DFT results

## LaGaO₃ (lanthanum gallium oxide) in Pcca
r2SCAN+rVV10 results
density: 6.07 g/cm³
cohesive energy: 6.08 eV/atom
lab value: LaGaO3 (perovskite, Pnma): density = 7.208 g/cm³ (from unit-cell volume)

## Ni₆GaSi (nickel gallium silicide) in P4/mmm
DFT-r2SCAN results
shear modulus: 109 GPa
Young's modulus: 281 GPa

## Fe₄Al₃Si (iron aluminum silicide) in P4/mmm
DFT-PBEsol results
remark: the magnetic order is undecided
largest atomic moment: 0.68 μB
magnetisation: 0.22 T
size of the spin polarisation at Fermi level: 56 %
lead of parallel spins over the best other order: 2 meV per magnetic atom

## chalcopyrite BeGeP₂, compare: mixture
RPBE results
volume in RPBE: 18.16 Å³ per atom
formation energy in RPBE: -0.275 eV per atom

## Ti-Rh compound Ti₅Rh in Cmcm
DFT-r2SCAN results
magnetic moment: 0.00 μB per atom

## Ba-Ni-Sn compound BaNiSn₃ in I4mm
DFT-PBEsol results
calculated band gap: 0.00 eV

## CuAl2-type Fe₂B
DFT-r2SCAN results
largest atomic moment: 2.45 μB
magnetisation: 1.97 T
size of the spin polarisation at Fermi level: 58 %
lead of parallel spins over the best other order: 164 meV per magnetic atom
lab value: ordered moment = 1.9 μB (tetragonal CuAl2-type, for Fe), saturation magnetisation = 1.51 T (293 K)

## In₂TeSe in P6̄m2
r2SCAN+rVV10 results
calculated least direct gap: 0.40 eV

## ScPtGa in Pnma
DFT-r2SCAN results
bulk modulus: 135 GPa

## BiThTe (bismuth thorium telluride) in P4/nmm
r2SCAN+rVV10 results
volume: 31.1 Å³ per atom

## ZnBe₃Te₄ (zinc beryllium telluride) in I4̄2m, (102) slab
r2SCAN+rVV10 results
surface energy: 0.53 J/m²

## CaIr₂Ge₂ (calcium iridium germanide) in I4/mmm
DFT-r2SCAN results
magnetic moment: 0.00 μB per atom

## Sc2Se3 in Fddd, (100) surface
r2SCAN+rVV10 results
ionization energy: 5.60 eV

## Cu₂TcI₆ (copper technetium iodide) in P2₁/c, (021) slab
DFT-r2SCAN results
surface energy: 0.04 J/m²

## schafarzikite-type NiSb₂O₄
r2SCAN+U results
volume: 15.1 Å³ per atom
lab value: volume = 14.79 Å³/atom (diffraction)

## Ni in Fm-3m, no spin
DFT-r2SCAN results
density: 9.40 g/cm³
cohesive energy: 4.51 eV/atom
states at Fermi level: 3.419 per eV per atom
lab value: Ni (Fm-3m): density = 8906 kg/m³, or 8.906 g/cm³ (293 K, 99.9% pure), cohesive energy = 4.435 eV per atom (0 K)